Calculated properties

r2SCAN+rVV10 gives Rb₂Tl₃AgBr₆ (C2/m) a V/N of 34.5 Å³ per atom.

r2SCAN+rVV10 predicts that K3La2USe6 (C2/m) has a V/N of 31.4 Å³ per atom.

r2SCAN meta-GGA predicts that UOs₄P₁₂ (Im-3) has a V/N of 15.5 Å³ per atom.

r2SCAN meta-GGA gives FeIr₄Zn₂Ge (P4/mmm) a V/N of 13.6 Å³ per atom.

r2SCAN+rVV10 gives Na₂UO₂Cl₄ (C2/m) a V/N of 28.8 Å³ per atom.

r2SCAN meta-GGA predicts that Pb₂Cd(BO₃)₂ (C2/m) has a V/N of 12.9 Å³ per atom.

r2SCAN+rVV10 predicts that BaCuBiSb (P4/nmm) has a V/N of 29.6 Å³ per atom.

r2SCAN meta-GGA predicts that Y₄Zn₅Si₆ (Cmc2₁) has a V/N of 19.1 Å³ per atom.

r2SCAN+rVV10 predicts that Ba3Ga2Sb4 (C2/m) has a V/N of 34.4 Å³ per atom.

r2SCAN meta-GGA gives ScPtGe (Pnma) a V/N of 17.4 Å³ per atom.

r2SCAN meta-GGA gives Ba₃RhIn₃ (C2/m) a V/N of 34.6 Å³ per atom.

r2SCAN meta-GGA predicts that Sr₆Pd₅O₁₅ (C2) has a V/N of 13.8 Å³ per atom.

r2SCAN meta-GGA gives Ti₃Ni₄As₄ (I-42m) a V/N of 15.6 Å³ per atom.

r2SCAN meta-GGA predicts that ScRuAl (I4mm) has a V/N of 16.4 Å³ per atom.

r2SCAN+U predicts that CeNiPuO₆ (P-31c) has a V/N of 13.3 Å³ per atom.

r2SCAN+rVV10 predicts that C14H13ClCuN2O6 (P-1) has a V/N of 9.6 Å³ per atom.

r2SCAN+rVV10 predicts that ReBrCl₆ (C2/c) has a V/N of 26.5 Å³ per atom.

Experiment gives Li6CuB4O10 (P1) a volume of 9.40 Å³/atom (153 K, diffraction). r2SCAN+U gives Li₆CuB₄O₁₀ (P-1) a V/N of 9.3 Å³ per atom.

r2SCAN meta-GGA predicts that Hf₂CoNi (P4/mmm) has a V/N of 15.9 Å³ per atom.

r2SCAN meta-GGA gives ZrCo₅P₂ (Immm) a V/N of 11.7 Å³ per atom.

r2SCAN meta-GGA gives CrPd₁₅In₄ (P4/mmm) a V/N of 15.7 Å³ per atom.

r2SCAN meta-GGA predicts that Ba₂PdPtSn₄ (Amm2) has a V/N of 27.7 Å³ per atom.

r2SCAN+U predicts that Y2NiRuO6 (P21/c) has a V/N of 11.3 Å³ per atom.

r2SCAN+U predicts that LiMn₂Fe₂(PO₄)₄ (Pm) has a V/N of 11.4 Å³ per atom.